At the rSCAN level, Al substituting for Sn (next to 3 S and 3 Se) in Pb3Sn3S4Se2 in P-1 (1 in 9) (remark: doubtful: it includes the strain energy of another functional's geometry) shows a substitution energy of -0.41 eV.

At the DFT (PBEsol) level, a La3Au2As4(010) slab in C2/m (slab thickness = 8.4 Å) shows a surface energy of 0.96 J/m².

According to PET-OMat-S (machine-learned potential), the point defect Hg_{B} (site 1 of 5) in MgB7 in Imma (sublattice concentration 1/28) has a substitution energy of 7.05 eV.

At the r²SCAN+SOC level, the point defect Al_{Mg} (9-fold site) in Mg2AuGa2 in C2/m (sublattice concentration 1/12) (remark: doubtful: it includes the strain energy of another functional's geometry) shows a substitution energy of 0.63 eV.

At the mBEEF level, Ni5Cu6 in C2/m (remark: doubtful: it includes the strain energy of another functional's geometry) shows a formation energy of 0.06 eV per atom.

According to sX-LDA, CsHSe in R3m has a calculated band gap of 3.13 eV.

At the TPSS level, the point defect W_{Zr} in ZrS in P4/nmm (W doping level: 25%) (remark: doubtful: the average over energy may be far from the value at the Fermi level itself, and can even change the other way) shows a density of states within about 0.4 eV of the Fermi level of 0.645 states/eV per atom.

At the r²SCAN0 level, the point defect P_{O} in wurtzite BeO (P doping level: 6.25%) shows a calculated widest gap near the Fermi level of 4.275 eV, a calculated gap between filled and empty levels of 3.075 eV, a net spin moment of the cell of 1 μB and a largest spin moment on one atom of 0.360 μB. Experiment gives undoped BeO (wurtzite, P63mc) a band gap of 10.6 eV.